Crystal, Symmetry, System, Functional, Remark, Result, measured
GaInSe₂, Pmn2₁, -, PBEsol, without LO-TO splitting, highest optical phonon frequency at Γ 260 1/cm, -
Co₂CrO₆Pd₃, C2/m, biaxially strained by -0.75% in the (001) plane, PBEsol, -, density of states within about 0.4 eV of the Fermi energy 0.382 states/eV per atom; spin polarisation near the Fermi level 18.62 %; largest on-site spin moment 2.143 μ_B; energy difference ΔE with respect to the unstrained lattice 1.258 meV/atom; average in-plane stress (tensile positive) -2.618 GPa, -
BrCu₃I₂, Cc, -, r2SCAN, -, calculated band-gap energy 1.3 eV, -
Al₂Ga₅InP₈, Cm, -, PET-MAD-S 1.6 (machine-learned potential), -, ΔEf -0.5 eV atom⁻¹, -
B20 manganese silicide, P2₁3, biaxially strained by -1.6% in the (001) plane, PBEsol, doubtful, energy difference ΔE with respect to the unstrained lattice 8.908 meV/atom, -
YCl (yttrium monochloride), P3̄m1, -, rVV10, -, density of states within about 0.2 eV of the Fermi energy 1.363 states/eV per atom; mean carrier speed at the Fermi energy 2.028 10⁵ m/s, -
Zr3N2O3, Cmc21, "-2.25% biaxial strain in the (001) plane, other dimensions held", r2SCAN, doubtful, conduction-band effective mass 1.11 m_e, -
B27 iron monoboride, -, biaxially strained by -2.25% in the (001) plane, PET-OMat-S (machine-learned potential), -, energy difference ΔE with respect to the unstrained lattice 11.69 meV/atom; average in-plane stress (tensile positive) -10.70 GPa, -
NbO₈V₃, Cm, FM ordering, PBEsol, -, density of states within about 0.4 eV of the Fermi energy 0.425 states/eV per atom; spin polarisation near the Fermi level 86.34 %; largest on-site spin moment 1.115 μ_B, -
PtRu, P6̄m2, at 8 GPa, PET-MAD-S 1.6 (machine-learned potential), -, V/N 14 Å3/atom, -
O₆TiZr₂, Immm, -, PBE, without LO-TO splitting, highest optical phonon frequency at Γ 640 1/cm, -
HO₃PSn, -, 2D slab, SCAN, -, ionization energy 6.4 eV, -
L10 FeNi, -, -, PBEsol, -, net magnetic moment μ 1.6 μ_B/atom, "Fe0.5Ni0.5 (alloy, Fm-3m): saturation moment per atom = 1.56 μB (single crystal, 300 K, disordered, volume magnetization)"
Hf2Ti7, Amm2, +1% uniaxial strain along [100], LDA, -, V/N 17 Å3/atom, -
Ba2TiPbO6, P4/mmm, at 16 GPa, WC, -, calculated lowest direct band-gap energy E_dir 1.319 eV, -
InN₂Sc, Cm, -, MACE-MPA-0 (machine-learned potential), -, incompressibility 111 GPa, -
Pb₄Se₅Sn, I4/mmm, uniaxial strain ε = +0.8% along [001], PBE, -, V/N 30 Å3/atom, -
AgInW2O8, P2/c, -1.6% biaxial strain in the (001) plane, r2SCAN, -, cell length a 10.10 angstrom; unit cell dimension b 5.751 angstrom; c-axis lattice parameter 5.126 angstrom; theoretical density 8.016 g/cm^3; average nearest-neighbor distance 1.905 angstrom; shortest center-to-vertex distance in the W coordination polyhedron 1.744 angstrom, "AgInW2O8 (P2/c): a = 10.44, b = 5.87, c = 5.07 Å (crystal structure determination, on the paper's own axes)"
NaSb, P63/mmc, started as wurtzite, r²SCAN+rVV10, doubtful: it includes the strain energy of another functional's geometry, total energy with respect to the P21/c structure 733.5 meV/atom, -
half-Heusler FeSbTa, -, biaxially strained by +0.5% in the (001) plane, PBEsol, -, harmonic average of the effective mass of holes over crystal directions 0.952 m_e; energy difference ΔE with respect to the unstrained lattice 1.003 meV/atom; average in-plane stress (tensile positive) 1.954 GPa, -
W3Mo2C5, Cm, -, SevenNet-0 (machine-learned potential), -, lowest ω_opt(Γ) (< 0 if imaginary) 84.94 1/cm, -
FeSi2, P4/mmm, +1.5% uniaxial strain along [100], PBE, -, V/N 13 Å3/atom, unstrained FeSi2 (P4/mmm): volume = 12.88 Å³/atom (diffraction)
TaPt2Si3, Pmc21, on the lattice of VPt2Si3, optB88-vdW, -, density of states within about 0.4 eV of the Fermi energy 0.269 states/eV per atom, -
Ni4N, P-43m, +1% biaxial strain in the (001) plane, PBEsol, -, density of states within about 0.2 eV of the Fermi energy 0.891 states/eV per atom; energy difference ΔE with respect to the unstrained lattice 0.094 meV/atom; average in-plane stress (tensile positive) 0.199 GPa, -